DFT results

We ran DFT-PBE on yttrium vanadium oxide (YVO3) (P6_3/mmc) (remark: doubtful: it includes the strain energy of another functional's geometry) and found that its energy of formation is -2.94 eV/atom. We ran DFT-r2SCAN on AlMo (Cmmm) and found that its energy of formation is -0.16 eV/atom. We ran r2SCAN+SOC on lead tin telluride (PbSnTe2) (P4/mmm) and found that its energy of formation is -0.34 eV/atom. When vanadium tungsten titanium carbide (V2WTi2C5) (R-3m) is calculated with DFT-PBEsol, the energy of formation is -0.60 eV/atom. We ran DFT-r2SCAN on strontium hafnium titanium oxide (Sr2HfTiO6) (I4/m) (remark: doubtful: it includes the strain energy of another functional's geometry) and found that its energy of formation is -3.61 eV/atom. When palladium nickel germanide (Pd3NiGe4) (Pm) is calculated with DFT-PBEsol, the energy of formation is -0.47 eV/atom. We ran PBE+U on calcium gold manganese oxide (Ca4AuMnO6) (Cmcm) and found that its energy of formation is -2.46 eV/atom. We ran DFT-PBE on indium gallium antimonide (InGaSb2) (P3m1) and found that its energy of formation is -0.14 eV/atom. We ran DFT-PBE on yttrium scandium oxide (YScO3) (R-3c) and found that its energy of formation is -3.44 eV/atom. We ran revPBE+D3(BJ) on lutetium gallium antimonide (LuGaSb) (Imma) (remark: doubtful: it includes the strain energy of another functional's geometry) and found that its energy of formation is -0.40 eV/atom. We ran PW91 on indium gallium oxide (In3GaO6) (R3) (remark: doubtful: it includes the strain energy of another functional's geometry) and found that its energy of formation is -1.62 eV/atom. When Ca3Co2Si4O14 (Cm) is calculated with PBE+U, the energy of formation is -2.91 eV/atom. When zirconium titanium oxide (Zr3TiO8) (Amm2) is calculated with SevenNet-l3i5 (machine-learned potential), the energy of formation is -3.18 eV/atom. When W3MoIr2Cu2 intermetallic (Pm) is calculated with DFT-r2SCAN, the energy of formation is 0.08 eV/atom. When MgSO4 (Cmcm) is calculated with DFT-PBEsol, the energy of formation is -2.08 eV/atom. Experimentally, it has a formation enthalpy of -1284.9 kJ/mol (298 K). When Ga5AlN6 (R3) is calculated with DFT (LDA) (remark: doubtful: it includes the strain energy of another functional's geometry), the energy of formation is -0.88 eV/atom. We ran DFT-PBE on magnesium zinc fluoride (MgZnF4) (I4_1/amd) and found that its energy of formation is -2.77 eV/atom. When cubic K2SnBr6 is calculated with DFT-PBEsol (remark: doubtful: it includes the strain energy of another functional's geometry), the energy of formation is -1.45 eV/atom. Experiment gives K2SnBr6 (phase not stated) a formation enthalpy of -1218 kJ/mol (298 K). When LiZnN (P-43m) is calculated with SCAN (remark: doubtful: it includes the strain energy of another functional's geometry), the energy of formation is -0.35 eV/atom. In experiments on LiZnN (F-43m), the formation enthalpy is -137 kJ/mol (powder, high-temperature oxide melt drop solution calorimetry). When Ni4GeSi3 (P21/m) is calculated with DFT-PBEsol, the energy of formation is -0.53 eV/atom. We ran SevenNet-l3i5 (machine-learned potential) on Co2PdNiP2 (P-62m) and found that its energy of formation is -0.36 eV/atom. We ran DFT-PBEsol on InGaAsSb (P3m1) and found that its energy of formation is -0.15 eV/atom. When tungsten molybdenum oxide (W2MoO9) (Cmmm) is calculated with DFT-PBE, the energy of formation is -2.05 eV/atom. When AlZn intermetallic (P-6m2) is calculated with PBE+D3, the energy of formation is 0.03 eV/atom. When ScSb3Se3Te3 (R3m) is calculated with rev-vdW-DF2, the energy of formation is -0.51 eV/atom. We ran PBEsol+D3 on AgP2SbSe6 (C2) (remark: doubtful: it includes the strain energy of another functional's geometry) and found that its energy of formation is -0.10 eV/atom. When Zn6S5Te (P3m1) is calculated with DFT-PBEsol, the energy of formation is -0.70 eV/atom. We ran DFT-r2SCAN on indium gallium nitride (InGaN2) (P3m1) (remark: doubtful: it includes the strain energy of another functional's geometry) and found that its energy of formation is -0.28 eV/atom. We ran r2SCAN+D3(BJ) on Cd2AsCl (P3m1) and found that its energy of formation is -0.47 eV/atom. When Al3P2As (Imm2) is calculated with PBE+D3, the energy of formation is -0.58 eV/atom. We ran MACE-MPA-0 (machine-learned potential) on B2NP (P-6m2) (remark: doubtful: it includes the strain energy of another functional's geometry) and found that its energy of formation is 0.08 eV/atom. When GaAl2N3 (P3m1) is calculated with DFT-r2SCAN, the energy of formation is -1.30 eV/atom.